DFT results

According to r²SCAN, the Cl$_{O}$ defect (next to 1 Nb) in NbZrO$_{4}$F (No. 17) (1/16 substitution) has a substitution energy of 2.6 eV.
According to HSE06, a slab cut parallel to the (010) plane of IrTi (approximately 8 Å in thickness, {110}-oriented with respect to the parent tetragonal axes) has an E$_{vac}$ − E$_{F}$ of 4.5 eV.
At the HISS level, ordered CdSe$_{0.5}$Te$_{0.5}$(010) surface (No. 8) (t$_{film}$ = 6.7 Å) shows a theoretical lowest direct bandgap of 2.741 eV.
At the PBEsol level, the P$_{Bi}$ defect in BiIn (No. 129) (dopant: P, 6.25%) shows a lattice parameter along the a axis of 4.866 Å, a c of 4.880 Å, a mean distance between the dopant and its 4 nearest neighbours of 2.729 Å and a relative change in volume per atom of -1.045 %.
At the PET-OMat-S+D3(BJ) (machine-learned potential) level, the neutral V$_{Li}$ defect (site 3 of 3) in NbLi$_{7}$O$_{6}$ (No. 146) (28-atom supercell, elemental reference states) shows a formation enthalpy of 4.3 eV.
At the PBEsol level, the neutral Ti$_{Pt}$ defect (next to 6 Ni, 2 Pt and 4 Ti) in Ni$_{3}$Pt$_{3}$Ti$_{2}$ (No. 47) (32-atom simulation cell) shows an average DOS within approximately ±0.4 eV of the Fermi level of 0.574 states/eV per atom, a degree of spin polarisation around E$_{F}$ of 1.72 %, a total magnetic moment per cell of 1.24 μB and a largest single-site spin moment (m$_{max}$) of 0.456 μB.
According to vdW-DF2, Pt$_{2}$NbSe$_{2}$STe$_{3}$ (No. 8) (remark: doubtful: it includes the strain energy of another functional's geometry) has an enthalpy of mixing ΔH$_{mix}$ from the Cm end members NbPt$_{2}$Se$_{3}$Te$_{3}$ and NbPt$_{2}$S$_{3}$Te$_{3}$ of -23.20 meV per atom.
According to HSE06, the neutral F$_{i}$ defect in PbLaCsF$_{6}$ (No. 143) (27-atom simulation cell) has a largest host-atom relaxation distance of 1.020 Å.
At the TASK level, a freestanding sheet of GeSe (remark: doubtful) shows an electron affinity (EA) of 2.6 eV.
According to HSE06, the Ca$_{Rb}$ defect (10-fold site) in CoRb$_{5}$TeO$_{2}$ (No. 123) (1/20 substitution) has a substitution energy of 0.0 eV.
At the r2SCAN+rVV10 level, AlCo$_{2}$Ir(110) surface (No. 123) (t$_{film}$ = 7.4 Å) (remark: doubtful) shows an average DOS within approximately ±0.2 eV of the Fermi level of 0.696 states/eV per atom.
At the PBEsol level, Cu substituting for Ni in Ni2In3 (P-3m1) (1 in 12) shows an average DOS within approximately ±0.4 eV of the Fermi level of 0.332 states/eV per atom.
At the HSE06 level, RhAsP (No. 14) shows a cell volume per atom of 16 Å3/atom.
According to HISS, the (110) surface of RbK2P (Fm-3m) (11.2 Å film) has an ionization energy of 2.6 eV.
At the HSE06+D3 level, the neutral V$_{Al}$ defect in AlSCl (No. 11) (48-atom simulation cell) shows a theoretical HOMO-LUMO energy gap ΔE$_{HL}$ of 2.111 eV, a total magnetic moment per cell of 1 μB and a largest single-site spin moment (m$_{max}$) of 0.333 μB.
According to r2SCAN+D3(BJ)-ATM+SOC, ordered In$_{0.125}$Ga$_{0.875}$As$_{0.125}$P$_{0.875}$ (No. 6) (well-separated dopants) (remark: doubtful: it includes the strain energy of another functional's geometry) has an E(pair) − E(isolated defects) of 0.095 eV.
At the LDA level, a neutral Y vacancy in LaYNiCu (Amm2) (24-atom cell) shows an average DOS within approximately ±0.4 eV of the Fermi level of 0.829 states/eV per atom.
According to HISS+SOC, Pt$_{2}$La$_{2}$Ca(100) surface (No. 127) (t$_{film}$ = 7.9 Å) has a theoretical band-gap energy of 0.0 eV.
According to PBEsol, MoZr$_{2}$O$_{6}$ (No. 12) has a largest single-site spin moment (m$_{max}$) of 1.593 μB.
At the r²SCAN level, InMg$_{2}$Ba$_{6}$(010) surface (No. 69) (t$_{film}$ = 14.9 Å) shows an average DOS within approximately ±0.2 eV of the Fermi level of 0.900 states/eV per atom.
According to PBEsol, GaCd$_{2}$CuTe$_{2}$S$_{2}$ (No. 5) has an orientationally averaged effective hole mass (harmonic average) of 0.222 m_0 and an enthalpy of mixing ΔH$_{mix}$ from the I$\bar{4}$2m end members CuCd$_{2}$GaTe$_{4}$ and CuCd$_{2}$GaS$_{4}$ of 23.73 meV per atom.
At the HISS level, Ca substituting for Zn in chalcopyrite ZnSnAs2 (I-42d) (1 in 8) shows a theoretical largest eigenvalue gap in the neighborhood of the Fermi level of 1.079 eV and a theoretical HOMO-LUMO energy gap ΔE$_{HL}$ of 1.079 eV. Measurements on undoped ZnSnAs2 (I-42d) find a band gap of 0.7 eV (polycrystal, thermal gap from Arrhenius slope of high-temperature conductivity).
According to MS0, the neutral V$_{Hf}$ defect in Pd$_{6}$HfSc (No. 194) (32-atom simulation cell) has an average DOS within approximately ±0.4 eV of the Fermi level of 0.704 states/eV per atom.
At the SevenNet-0 (machine-learned potential) level, InZnAgSe$_{3}$ (No. 8) shows a cell volume per atom of 27 Å3/atom.
At the PBEsol level, the La$_{Hf}$ defect (6-fold site) in Hf$_{4}$Ca$_{4}$O$_{11}$ (No. 6) (1/8 substitution) (remark: doubtful: two programs disagree under PBEsol) shows a substitution energy of 0.9 eV.
According to HSE06, BiYLa(100) surface (No. 129) (t$_{film}$ = 4.6 Å) (remark: doubtful: it includes the strain energy of another functional's geometry) has a γ$_{surf}$ of 0.9 J/m2.
According to HSE06, the neutral Pt$_{Ge}$ defect in PtCuCaGe$_{2}$ (No. 119) (25-atom simulation cell) has an average DOS within approximately ±0.4 eV of the Fermi level of 0.342 states/eV per atom.
According to HSE06, Ni$_{5}$Pt$_{3}$(110) surface (No. 123) (t$_{film}$ = 9.4 Å) (remark: doubtful) has an E$_{vac}$ − E$_{F}$ of 4.6 eV.
At the HSE06 level, Cd$_{4}$OSe$_{2}$S (No. 7) shows a theoretical band-gap energy of 1.5 eV.
According to HISS+SOC, a slab cut parallel to the (010) plane of AuPdCa$_{2}$ (thickness ≈ 9 Å, indices referred to the ordered cell, Cu substituted for the outermost Au) has a theoretical band-gap energy of 0.0 eV.
At the PBEsol level, ordered Rb$_{0.5}$Na$_{0.5}$PbSb$_{0.5}$As$_{0.5}$ (No. 8) shows a mean As–neighbor distance (3 nearest neighbors) of 2.834 Å and a mean Sb–neighbor distance (3 nearest neighbors) of 2.984 Å.
At the HSE06 level, a neutral As interstitial in Ga3AlP2As2 (Amm2) (32-atom cell) shows a theoretical largest eigenvalue gap in the neighborhood of the Fermi level of 0.804 eV, a theoretical HOMO-LUMO energy gap ΔE$_{HL}$ of 0.446 eV, a total magnetic moment per cell of 1 μB and a largest single-site spin moment (m$_{max}$) of 0.188 μB.